Task: estimate the r²SCAN result for InAl2PAs2 in I-4m2 (-0.75% biaxial strain in the (001) plane).
Answer: hole mass (harmonic mean over directions) 0.249 m_e

Q: What does GGA-PBE give for WMoGeSi<sub>3</sub> in #99?
A: The volume is 14.1 Å³/atom.

Q: What does PET-OMAD-S (machine-learned potential) give for HgZn<sub>2</sub>S<sub>3</sub> (mercury zinc sulfide) in #156?
A: The volume is 21.1 Å³/atom.

When CdTe (F-43m) is measured, the band gap is 1.56 eV (bulk).
Q: What does PBE0 give for zinc-blende CdTe in F-43m?
A: The calculated smallest direct gap is 2.083 eV.

When unstrained CdSe (P63mc) is measured, the volume is 28.05 Å³/atom (diffraction).
Task: estimate the PET-OMAD-S (machine-learned potential) result for zinc-blende CdSe in F-43m (+1% biaxial strain in the (001) plane).
Answer: volume 28.3 Å³/atom

Task: estimate the HSE06 result for TiSi2C3 in I-4m2 (+0.5% biaxial strain in the (001) plane).
Answer: calculated band gap 1.66 eV

Task: estimate the PET-MAD-S 1.6 (machine-learned potential) result for Ti<sub>2</sub>VCN<sub>2</sub> in #139.
Answer: lowest optical phonon at the zone centre (negative if imaginary) 174.4 cm⁻¹

In the lab, Ag2F (P-3m1) shows a band gap of 0 eV (a metal, no gap).
Task: estimate the r²SCAN result for silver subfluoride (Ag<sub>2</sub>F).
Answer: calculated band gap 0.00 eV

Q: What does PET-OMAD-S (machine-learned potential) give for Hf<sub>2</sub>Ge (hafnium germanide) in #140?
A: The shear modulus (Hill average) is 72.53 GPa, the Young's modulus (Hill average) is 181.5 GPa, the elastic constant C11 is 203.4 GPa, the elastic constant C12 is 73.34 GPa, the elastic constant C13 is 82.43 GPa and the elastic constant C33 is 213.1 GPa.

Measurements on Ti (P63/mmc) at ambient pressure find a volume of 17.66 Å³/atom (diffraction).
Q: What does GFN1-xTB (tight binding) give for Ti in P6/mmm (at 12 GPa)?
A: The volume is 17.0 Å³/atom.

Task: estimate the LDA result for cubic titanium trialuminide.
Answer: density of states within about 0.4 eV of the Fermi level 0.540 states/eV per atom

Q: What does WC give for the Co-Al compound CoAl<sub>3</sub> in #123?
A: The density of states within about 0.2 eV of the Fermi level is 0.451 states/eV per atom and the mean Fermi velocity is 5.751 10⁵ m/s.

Q: What does GGA-PBEsol give for the Ir-Rh-Cu compound IrRhCu<sub>2</sub> in #156?
A: The resistivity times mean free path, ρλ (mean over directions) is 7.351 10⁻¹⁶ Ω m², the resistivity times mean free path, ρλ (in the basal plane) is 6.825 10⁻¹⁶ Ω m², the resistivity times mean free path, ρλ (along c) is 8.688 10⁻¹⁶ Ω m², the Poisson's ratio (Hill average) is 0.309, the longitudinal speed of sound in a polycrystal is 5.259 km/s and the transverse speed of sound in a polycrystal is 2.764 km/s.

Task: estimate the GGA-PBEsol result for the Cu-Al compound CuAl<sub>3</sub> in #166.
Answer: density 4.047 g/cm³, mean distance to the nearest neighbour 2.632 Å, lattice constant a 2.829 Å, lattice constant c 25.67 Å and mean distance from the Cu site to its 6 nearest neighbours 2.570 Å

Q: What does PBE+D3(BJ) give for mercury(II) fluoride in #225 (-2.4% uniaxial strain along [111])?
A: The energy relative to the unstrained cell is 0.839 meV/atom and the uniaxial stress, positive in tension is -0.936 GPa.

Q: What does PBEsol+D3 give for CsZnCl<sub>3</sub> (cesium zinc chloride) in #221?
A: The elastic constant C44 is 27.63 GPa, the Poisson's ratio (Hill average) is 0.272, the longitudinal speed of sound in a polycrystal is 4.257 km/s, the transverse speed of sound in a polycrystal is 2.381 km/s and the elastic Debye temperature is 273.3 K.

Q: What does HSE06@PBE give for rock-salt calcium telluride in #225 (-1% biaxial strain in the (001) plane)?
A: The calculated smallest direct gap is 3.498 eV.

Q: What does GGA-PBEsol give for L12 HfIr<sub>3</sub>?
A: The density of states within about 0.2 eV of the Fermi level is 0.694 states/eV per atom, the mean Fermi velocity is 5.061 10⁵ m/s, the shear modulus (Hill average) is 169.8 GPa, the Young's modulus (Hill average) is 430.3 GPa, the elastic constant C11 is 454.2 GPa and the elastic constant C12 is 235.3 GPa.

Q: What does GGA-PBE give for AlB<sub>2</sub>N<sub>2</sub>P in #119?
A: The mean electron effective mass is 0.36 m_e.

Task: estimate the PET-OMAD-S (machine-learned potential) result for Cr3Mo in Fm-3m.
Answer: volume 12.2 Å³/atom

Q: What does PET-OMat-S (machine-learned potential) give for MoTaCN in #156?
A: The formation energy is -0.47 eV/atom.

Task: estimate the r²SCAN result for WC-type HfS in P-6m2.
Answer: volume 17.1 Å³/atom

Task: estimate the PET-OMAD-S (machine-learned potential) result for BaSrNBr in #10.
Answer: transverse speed of sound in a polycrystal 2.065 km/s and elastic Debye temperature 230.2 K

Q: What does GGA-PBEsol give for TaVMoP3 in P-6 (remark: without LO-TO splitting)?
A: The highest zone-center phonon frequency is 403 cm-1.